Simulation summary

According to PBE+U, EuVO4 in I41/amd has a calculated band gap of 0.00 eV.

According to SCAN, YbVO4 in I41/amd has a calculated band gap of 1.01 eV. When it is measured, the optical gap is 3.79 eV (at an unstated temperature, by optical absorption, on a single crystal).

At the r2SCAN0 level, LiZnP in F-43m (on the r2SCAN structure) shows a calculated band gap of 2.71 eV. In experiments on LiZnP (F-43m), the band gap is 2.04 eV (half-Heusler).

According to HSE06 with spin-orbit coupling, bismuth selenide iodide in Pnma, orthorhombic (on the r2SCAN+rVV10 structure) has a calculated band gap of 1.39 eV. Experimentally, it has an optical gap of 1.28 eV (optical absorption).

According to r2SCAN0, Ga<sub>2</sub>BaGe<sub>2</sub>O<sub>8</sub> in P2<sub>1</sub>/c, monoclinic has a calculated band gap of 6.57 eV.

According to B3LYP, zinc-blende copper monobromide has a calculated band gap of 2.35 eV. Experimentally, it has a band gap of 3.0 eV.

At the r2SCANh level, BaNaP<sub>3</sub>O<sub>9</sub> in P2<sub>1</sub>2<sub>1</sub>2<sub>1</sub>, orthorhombic shows a calculated band gap of 7.28 eV.

At the B3LYP level, Ag<sub>5</sub>CsTe<sub>3</sub> in P4<sub>2</sub>/mnm, tetragonal (on the r2SCAN+rVV10 structure) shows a calculated band gap of 0.91 eV.

According to HSE06, GaDy<sub>4</sub>SbS<sub>9</sub> in Aea2, orthorhombic (on the r2SCAN structure) (remark: 4f levels left out) has a calculated band gap of 3.13 eV. When it is measured, the band gap is 2.58 eV (orthorhombic).

According to r2SCAN+D4, BaTm2CuO5 in Pnma (remark: 4f levels left out) has a calculated band gap of 1.59 eV.

According to r2SCAN+rVV10, rock-salt calcium monoselenide has a calculated band gap of 2.45 eV. As measured, it has a band gap of 3.85 eV.

According to r2SCAN0, Sn<sub>2</sub>ZnSr<sub>2</sub>OS<sub>6</sub> in P-42<sub>1</sub>m, tetragonal (on the r2SCAN structure) has a calculated band gap of 4.09 eV. When it is measured, the band gap is 3.52 eV.

At the CAM-B3LYP level, Li2In2GeSe6 in Cc (on the r2SCAN+rVV10 structure) shows a calculated band gap of 4.77 eV. Experiment gives it a band gap of 2.3 eV (powder).

At the r2SCANh level, ilmenite NaBiO3 in R-3 shows a calculated band gap of 2.57 eV. As measured, it has a band gap of 2.6 eV.

According to r²SCAN, NaCl-type barium monoselenide has a calculated band gap of 2.39 eV. Measurements on BaSe (Fm-3m) find a band gap of 3.42 eV (NaCl structure, 2 K, indirect, X-Gamma).

At the revPBE level, natisite-type TiLi<sub>2</sub>GeO<sub>5</sub> shows a calculated band gap of 3.53 eV.

According to G0W0@r2SCAN, rock-salt lithium bromide (on the r2SCAN structure) has a calculated band gap of 7.85 eV. In experiments on it, the band gap is 7.6 eV (NaCl structure).

According to rev-vdW-DF2, ZrCuRbSe<sub>3</sub> in Cmcm, orthorhombic has a calculated band gap of 0.25 eV. In experiments on it, the band gap is 0.95 eV (diffuse reflectance).

At the HSE06, corrected for spin-orbit coupling level, scheelite-type potassium metaperiodate shows a calculated band gap of 4.60 eV.

According to B3LYP, baddeleyite-type hafnium(IV) oxide has a calculated band gap of 6.02 eV. Experimentally, HfO2 (P21/c) has a band gap of 5.9 eV.

According to B3LYP, NiTiSb in F-43m, cubic has a calculated band gap of 0.00 eV.

According to PBE0, Y2Mo4O15 in P21/c has a calculated band gap of 5.72 eV. Experiment gives Y2Mo4O15 (P21/c) an optical gap of 3.5 eV (roughly, from a Tauc plot for an indirect gap, at an unstated temperature, by diffuse reflectance, on a powder).

According to B3LYP, EuCd₂P₂ in P-3m1 has a calculated band gap of 1.07 eV. When EuCd2P2 (P-3m1) is measured, the band gap is 1.23 eV (4 K, infrared transmission edge).

At the HSE06 level, lanthanum oxysulphate in C2/c, monoclinic shows a calculated band gap of 6.88 eV. In experiments on it, the band gap is 5.3 eV (monoclinic).